Simulation summary

According to r2SCAN+rVV10, CuYBaTe3 (space group Cmcm, orthorhombic) has a volume per atom of 30.9 Å³ per atom. Experimentally, it has a volume of 30.44 Å³/atom (diffraction).
According to r2SCAN+U, magnesium bromide (MgBr2) (space group P-3m1, trigonal) has a volume per atom of 28.0 Å³ per atom.
At the r2SCAN+rVV10 level, Al2K2Te3S (space group C2, monoclinic) shows a volume per atom of 32.6 Å³ per atom.
According to r2SCAN+U, Sn2MnO6 (space group P4_2/mnm, tetragonal) has a volume per atom of 11.1 Å³ per atom.
At the r2SCAN+rVV10 level, CdNa8 (space group I4/mmm, tetragonal) shows a volume per atom of 33.4 Å³ per atom.
At the r2SCAN level, Li4WO5 (space group I4) shows a volume per atom of 8.8 Å³ per atom.
According to r2SCAN, Be2Co (space group I4/mmm, tetragonal) has a volume per atom of 8.3 Å³ per atom.
At the r2SCAN level, Ni3Pr2Si5 (space group Ibam, orthorhombic) shows a volume per atom of 15.9 Å³ per atom.
According to r2SCAN+rVV10, sodium thallide (NaTl) (space group Cmcm, orthorhombic) has a volume per atom of 28.5 Å³ per atom. As measured, NaTl (Fd-3m) has a volume of 25.97 Å³/atom (diffraction).
According to r2SCAN+rVV10, Zn2Hg2TeS3 (space group C2, monoclinic) has a volume per atom of 24.2 Å³ per atom.
At the r2SCAN+rVV10 level, AlMg2CuSe4 (space group Pmn2_1, orthorhombic) shows a volume per atom of 23.7 Å³ per atom.
At the r2SCAN+rVV10 level, D019 InTi3 (space group P6_3/mmc, hexagonal) shows a volume per atom of 18.1 Å³ per atom.
At the r2SCAN+rVV10 level, SnAg3Te3 (space group R-3, rhombohedral) shows a volume per atom of 26.9 Å³ per atom.
At the r2SCAN level, ZrSr4O6 (space group R-3c, rhombohedral) shows a volume per atom of 15.8 Å³ per atom.
According to optB86b-vdW, TaMoSe4 (space group P-6m2) has a volume per atom of 21.2 Å³ per atom.
At the HSE06 level, Be2CaTe3 (space group Imm2, orthorhombic) shows a volume per atom of 28.1 Å³ per atom.